Compound; Symmetry; Case; Theory; Remark; Result; measured
Bi2O3; Pbcn; (010) surface, 10.4 Å film; r²SCAN+D4; -; calculated band gap E_g 2.84 eV; bulk Bi2O3 (P21/c): band gap 2.8 eV (approximate)
TlMo2O2Cl7; Pmmn; -; HSE06; -; "calculated largest energy gap near the Fermi level 2.236 eV; calculated HOMO-LUMO energy gap ΔE_HL 2.236 eV; maximum atom-resolved spin moment 0.879 μB"; -
ZnTe; P4_2/mnm, tetragonal; -; PET-MAD-S 1.6 (machine-learned potential); -; enthalpy of formation -0.53 eV per atom; ZnTe (F-43m): formation enthalpy -117.57 kJ/mol
MoPt2; C2/m, monoclinic; -; r2SCAN; -; mean atomic volume 15.2 Å³/atom; MoPt2 (Immm): volume 15.06 Å³/atom (diffraction)
CdTe; Pbca; -; rVV10; doubtful: it includes the strain energy of another functional's geometry; enthalpy of formation -0.32 eV per atom; CdTe (zincblende, F-43m): formation enthalpy -22.1 kcal/mol
LaPd4Ga; Cmmm, orthorhombic; Zn incorporated on the Ga sublattice, sublattice concentration 1/6; r2SCAN; -; "cell parameter a 5.604 Å; cell length b 8.741 Å; c-axis lattice parameter 4.444 Å; mean dopant-site bond length (CN = 8) 2.625 Å; per-atom volume change ΔV/V_0 -0.028 %"; -
FeCo2; C2/m; -; r2SCAN; -; "density of states N(E) averaged over approximately E_F ± 0.2 eV 0.647 states/eV per atom; spin polarisation in the vicinity of the Fermi level -59.87 %; maximum atom-resolved spin moment 2.981 μB"; -
CaAu2GaGe; P4/nmm, tetragonal; neutral Au antisite on the Ca site, 30-atom simulation cell, with respect to the elemental phases; LDA; doubtful: it includes the strain energy of another functional's geometry; defect formation energy 3.97 eV; -
Ti5Ge3; P-31m; -; vdW-DF3-opt1; -; density of states N(E) averaged over approximately E_F ± 0.4 eV 0.775 states/eV per atom; -
La2ScAg; P4mm, tetragonal; -; PBEsol; -; enthalpy of formation -0.10 eV per atom; -
RuRh; P-3m1, trigonal; -; optB88-vdW; -; density of states N(E) averaged over approximately E_F ± 0.4 eV 1.194 states/eV per atom; -
Ag3Zn6GaB2O12; I222, orthorhombic; -; HSE06; -; calculated band gap E_g 1.91 eV; -